* ScSb3Se6 (space group R-3m), R3m order with 0% unlike pairs: r²SCAN-L (remark: doubtful: it includes the strain energy of another functional's geometry) energy relative to the R3m order with 17% unlike pairs 2.088 meV/atom
* Bi2CN2O2 (space group P-3m1, No. 164): r²SCAN lattice constant a 3.918 Å, lattice constant c 8.238 Å, density 7.429 g/cm³, mean distance to the nearest neighbour 1.837 Å
* YMnRh2 (space group Pmmm, No. 47): PET-OMat-S (machine-learned potential) volume 17.0 Å³ per atom
* TiSSe (space group Cc, No. 9): PET-OMAD-S (machine-learned potential) energy relative to the I212121 order 0.738 meV/atom
* Sc3Ga (space group Immm, No. 71): PBEsol energy of formation -0.35 eV per atom
* In7P5As2 (space group I-4m2, No. 119), (100) biaxial strain, ε = +3%: r²SCAN energy relative to the unstrained cell 18.57 meV/atom, mean in-plane stress, positive in tension 3.653 GPa
* Cu6Hf2TaAs6 (space group P-31m, No. 162), (11-20) biaxial strain, ε = +3%: AM05 density of states within about 0.4 eV of the Fermi level 0.367 states/eV per atom
* Pd6SiSb (space group P4/mmm): PBEsol volume 14.9 Å³ per atom
* La2Li3AlGe4 (space group P-4m2), on the lattice of La2Li3AlSn4: WC density of states within about 0.2 eV of the Fermi level 0.177 states/eV per atom
* Cd4MgBeSe4Te2 (space group Pmm2), at 3 GPa: PBEsol elastic Debye temperature 184.9 K
* AgCdAsS4 (space group I-4): r²SCAN density 3.959 g/cm³, mean distance to the nearest neighbour 2.285 Å, lattice constant a 6.021 Å, lattice constant c 9.799 Å, mean distance from the As site to its 4 nearest neighbours 2.182 Å
* RbLuTe2 (space group P63/mmc, No. 194): MACE-MPA-0 (machine-learned potential) elastic constant C44 14.62 GPa, Poisson's ratio (Hill average) 0.269, longitudinal speed of sound in a polycrystal 2.846 km/s, transverse speed of sound in a polycrystal 1.599 km/s, elastic Debye temperature 159.2 K
* ZnGeO3 (space group R-3c), on the lattice of ZnSnO3: r²SCAN theoretical band gap 0.59 eV
* scandium disilicide (space group Cmcm, No. 63): r²SCAN volume 16.8 Å³ per atom [expt.: ScSi2 (P6/mmm): volume = 14.97 Å³/atom (diffraction)]
* YUO4 (space group P4/mmm), +2.4% biaxial strain in the (001) plane, other dimensions held: HSE06 (remark: doubtful) density of states within about 0.2 eV of the Fermi level 0.121 states/eV per atom, spin polarisation near the Fermi level 100 %
* CsCN5O2 (space group Cc, No. 9), using the RbCN5O2 cell parameters: evGW0@PBEsol theoretical band gap 6.72 eV